CsSbClF3 [Pbca, orthorhombic] / DFT-r2SCAN / V/N 23.5 Å³ per atom [measured: CsSbClF3 (I-42m): volume = 23.90 Å³/atom (diffraction)]
WAg8Ge7Si8P24 [Cm, monoclinic] / r2SCANh / V/N 20.0 Å³ per atom
Hf2Ta3Si4 [P4_12_12, tetragonal] / DFT-r2SCAN / V/N 16.2 Å³ per atom
LiYAg2Sb2 [P-3m1, trigonal] / DFT-r2SCAN / V/N 22.2 Å³ per atom
Bi2GeO5 [Cmc2_1, orthorhombic] / DFT-r2SCAN / V/N 14.7 Å³ per atom [measured: volume = 14.46 Å³/atom (diffraction)]
VWO4 [Pbcn] / DFT-r2SCAN / V/N 10.5 Å³ per atom
Ho2Hg3Pb3 [Pmmm, orthorhombic] / DFT-r2SCAN / V/N 25.5 Å³ per atom
orthorhombic MnFeP / DFT-r2SCAN / V/N 11.6 Å³ per atom
Ca2Zn5Ge3 [Ibam, orthorhombic] / r2SCAN+rVV10 / V/N 18.4 Å³ per atom
Mn5Ge [P-1, triclinic] / DFT-r2SCAN / V/N 14.4 Å³ per atom
CeIrCd2 [Cmcm, orthorhombic] / DFT-r2SCAN / V/N 21.8 Å³ per atom
ScSi (scandium monosilicide) [Pnma, orthorhombic] / DFT-r2SCAN / V/N 18.1 Å³ per atom
ZrSn2F8 [C2/m, monoclinic] / r2SCAN+rVV10 / V/N 16.7 Å³ per atom
Zr35Ti36FeAl36 [R-3m] / DFT-r2SCAN / V/N 18.4 Å³ per atom
Ca3FeAlHf2SiO12 [I-42d, tetragonal] / r2SCAN+U / V/N 12.2 Å³ per atom
CaB2C6 [Fmm2] / r2SCAN+rVV10 / V/N 11.3 Å³ per atom